First-principles data

Q: What does rev-vdW-DF2 give for ordered CaAgTeI0.75Cl0.25 (Cm)?
A: The volume is 31.3 Å³/atom.

Q: What does PET-OMat-S (machine-learned potential) give for CoNi2 (P-3m1)?
A: The volume is 10.8 Å³/atom.

Task: estimate the rev-vdW-DF2 result for ZrPdBi (Pmma).
Answer: volume 24.0 Å³/atom

Q: What does vdW-DF3-opt2 give for TiSe2 (Fd-3m)?
A: The volume is 21.7 Å³/atom.
Experiment gives TiSe2 (P-3m1) a volume of 21.60 Å³/atom (diffraction).

Q: What does PET-OMAD-S (machine-learned potential) give for ScAuAl (P-62c)?
A: The volume is 18.0 Å³/atom.

Q: What does DFT-LDA give for MnGeCl4 (C2/m)?
A: The volume is 22.0 Å³/atom.

Task: estimate the r2SCAN meta-GGA result for V6Cr4MoIn (Immm).
Answer: volume 13.3 Å³/atom

Q: What does PET-OMAD-S (machine-learned potential) give for MgAg2SiTe4 (I-42m)?
A: The volume is 30.6 Å³/atom.

Q: What does PET-OMat-S (machine-learned potential) give for ordered LaSe0.75S0.25 (Pm-3m)?
A: The volume is 27.7 Å³/atom.

Task: estimate the N12 result for Rb2KNb3O9 (P3m1).
Answer: volume 13.2 Å³/atom

Task: estimate the r2SCAN meta-GGA result for Mo2CuAl3 (P63/mmc).
Answer: volume 14.0 Å³/atom

Q: What does r²SCAN+D3(BJ) give for ScZr5N6 (C2/m)?
A: The volume is 11.8 Å³/atom.

Task: estimate the PET-OMAD-S (machine-learned potential) result for ordered Ag2Si0.5Ge0.5SeTe2 (Cm).
Answer: volume 27.9 Å³/atom

Task: estimate the PET-OMAD-S (machine-learned potential) result for Rb2AuBr4 (P4/mmm).
Answer: volume 36.1 Å³/atom

Task: estimate the PET-OMAD-S (machine-learned potential) result for ordered BaSe0.4S0.4Te0.2 (Cm).
Answer: volume 35.3 Å³/atom

Q: What does DFT (PBEsol) give for cubic PdS2?
A: The volume is 16.7 Å³/atom.
Experiment gives PdS2 (Pbca) a volume of 18.99 Å³/atom (diffraction).

Task: estimate the r2SCAN meta-GGA result for KAuO2 (Cmcm).
Answer: volume 19.1 Å³/atom
In experiments on KAuO2 (Pmmm), the volume is 15.75 Å³/atom (diffraction).

Q: What does r2SCAN meta-GGA give for ordered Hf2.5Ti1.5CN2 (P1)?
A: The volume is 12.6 Å³/atom.

Q: What does DFT (PBEsol) give for OsGe (P2_13)?
A: The volume is 14.6 Å³/atom.

Task: estimate the HSE06 hybrid DFT result for Ta8Pd (I4/mmm).
Answer: volume 17.7 Å³/atom

Task: estimate the HSE06 hybrid DFT result for ordered Mg0.75Zn0.25SiN2 (C2).
Answer: volume 10.4 Å³/atom

Task: estimate the DFT (PBEsol) result for Ru2Te3 (R-3).
Answer: volume 21.9 Å³/atom

Q: What does SevenNet-0+D3(BJ) (machine-learned potential) give for CdSbO2F (P21/m)?
A: The volume is 15.7 Å³/atom.

Q: What does DFT (PBEsol) give for Ni4ZnO5 (C2/m) (remark: not the ground state)?
A: The volume is 9.0 Å³/atom.

Q: What does SOGGA give for U3FePt2Ga3 (P-6) (remark: doubtful)?
A: The volume is 17.3 Å³/atom.

Q: What does PET-OMat-S (machine-learned potential) give for In2AlAs3 (P6_3mc)?
A: The volume is 27.5 Å³/atom.

Q: What does r²SCAN+rVV10 give for Hf5Ru4Co (P4/mmm)?
A: The volume is 16.4 Å³/atom.

Task: estimate the r²SCAN+SOC result for WRu2Pt (Cmcm).
Answer: volume 14.3 Å³/atom

Task: estimate the r2SCAN meta-GGA result for hexagonal TbH3O3.
Answer: volume 8.8 Å³/atom
As measured, TbH3O3 (P63/m) has a volume of 8.86 Å³/atom (diffraction).

Q: What does r2SCAN meta-GGA give for ordered AgCNTe0.75S0.25 (Pm)?
A: The volume is 24.6 Å³/atom.

Q: What does DFT (PBEsol) give for ordered OsSi0.25Ge0.75 (R3)?
A: The volume is 14.3 Å³/atom.

Q: What does HSE06 hybrid DFT give for Cu2CdGeSe2Te2 (P1)?
A: The volume is 26.0 Å³/atom.